Crystal, Space group, System, Functional, Remark, Result, lab value
NaMnP, #129, "neutral Li in an interstitial position (Li_i), 24-atom host supercell", GGA-PBEsol, -, greatest distance moved by any host atom 1.602 Å, -
(0 1 0)-oriented BaSrCuO3 surface, #44, slab thickness = 8.1 Å, GGA-PBEsol, -, conduction band minimum below the vacuum level 2.74 eV, -
(0 0 1)-oriented NiSbSe surface, #198, slab thickness = 6.0 Å, GGA-PBEsol, -, density of states within about 0.2 eV of the Fermi energy 0.748 states/eV per atom, -
HfZr4C2N3, Cm, "neutral H interstitial, 30-atom cell", GGA-PBE, -, greatest distance moved by any host atom 0.109 Å, -
B2 KCl, Pm-3m, "(110) surface, 10.9 Å film", HSE06@PBE, -, calculated smallest direct gap 5.441 eV, "bulk KCl (rock salt, Fm-3m): band gap 8.7 eV (mostly low-temperature values)"
YBiCl6, #123, -, GGA-PBEsol, -, volume 37.2 Å^3/atom, -
TiNiSi4, #166, -, GGA-PBEsol, -, ΔHf -0.42 eV/atom, -
NbSnS4, #10, "sheet, 2-layer", LDA, -, density of states within about 0.2 eV of the Fermi energy 0.429 states/eV per atom, -
AuZnGa, #189, -, r²SCAN, doubtful, density of states within about 0.2 eV of the Fermi energy 0.261 states/eV per atom, -
palladium diselenide, #205, "Cu substituting for Pd (CuPd), substitution level 1/8", GGA-PBE, -, substitution energy 0.47 eV, -
Ga5As2Sb3, R3m, -, GGA-PBE, -, calculated E_gap 0.00 eV, -
(0 0 1)-oriented AgCu surface, #129, slab thickness = 14.3 Å, GGA-PBEsol, -, surface energy 1.14 J/m^2, -
TaWMoS6, -, "neutral missing S atom (VS) (next to 1 Mo and 2 Ta) in a sheet, 27-atom host supercell", optB88-vdW, -, work function Φ 5.86 eV, -
SrCo2As2, I4/mmm, -, GGA-PBE, -, lattice parameter along the a axis 3.976 Å; c 11.66 Å; density 6.404 g/cm³; avg. NN distance rNN 2.523 Å; shortest interatomic distance 2.334 Å, "a = 3.955 Å (single crystal, single-crystal XRD)"
(11-20)-oriented Sn2SSe surface, #166, slab thickness = 6.2 Å, optB86b-vdW, doubtful: it includes the strain energy of another functional's geometry, surface energy 0.64 J/m^2, -
(1 0 0)-oriented collapsed tetragonal Ca122 surface, -, slab thickness = 7.9 Å, optB88-vdW, doubtful, density of states within about 0.2 eV of the Fermi energy 1.091 states/eV per atom, -
NiTiCl6, #146, -, PBE+D3(BJ), -, volume 22.3 Å^3/atom, -
(1 1 1)-oriented MnCo3 surface, #221, slab thickness = 3.9 Å, GGA-PBEsol, doubtful, surface energy 2.80 J/m^2, -
Sn2Ge4Te3Se3, #8, -, r²SCAN, doubtful: it includes the strain energy of another functional's geometry, mixing energy relative to SnGe2Te3 and SnGe2Se3 in the Cm structure 4.349 meV/atom, -
Hf3As2S3, P-62m, "neutral S vacancy, 24-atom cell, from the pure elements", GGA-PBE, -, formation energy 2.29 eV, -
(0 1 0)-oriented Ta2AsP surface, #44, slab thickness = 5.1 Å, GGA-PBE, -, avg. NN distance rNN 2.502 Å; film thickness (nucleus to nucleus) 3.677 Å; shortest interatomic distance 2.442 Å, -
BST50, #225, -, LDA, -, volume 11.9 Å^3/atom, -
tin monoxide, #31, "sheet, 2-layer", optB88-vdW, -, conduction band minimum below the vacuum level 3.02 eV, "SnO (P4/nmm): electron affinity 3.8 eV (printed film about 4 nm thick, UPS)"
(0 1 0)-oriented HZO surface, #11, slab thickness = 5.4 Å, SevenNet-l3i5 (machine-learned potential), -, surface energy 1.41 J/m^2, -
LiCAF, #149, -, PBE0@PBE, -, calculated E_gap 10.93 eV, "LiCaAlF6 (Li2ZrF6 type, P-31c): band gap 12.65 eV"
ScInSi2O7, #5, -, GGA-PBEsol, -, G_VRH 66.89 GPa; Hill Young's modulus EH 176.6 GPa, -
CdBeSeTe, P3m1, "(11-20) surface, 6.2 Å film", GGA-PBE, -, avg. NN distance rNN 2.349 Å; film thickness (nucleus to nucleus) 4.583 Å; shortest interatomic distance 2.138 Å, -
high-temperature tetragonal niobium oxyphosphate, -, "neutral missing O atom (VO) (next to 1 Nb), 28 atoms per supercell, pure elements as reference", GGA-PBEsol, -, formation energy 5.87 eV, -
WReO6, #123, "Nb substituting for W (NbW), substitution level 1/4", GGA-PBE, doubtful, density of states within about 0.4 eV of the Fermi energy 0.153 states/eV per atom, -
(1 0 0)-oriented IrNiGe2 surface, #31, slab thickness = 5.4 Å, SevenNet-l3i5 (machine-learned potential), -, surface energy 1.19 J/m^2, -
(1 0 0)-oriented Hg2MgS2Se surface, #119, slab thickness = 4.2 Å, PW91, doubtful: it includes the strain energy of another functional's geometry, surface energy 0.20 J/m^2, -
gallium telluride, -, sheet, revPBE+D3(BJ), -, conduction band minimum below the vacuum level 3.74 eV, -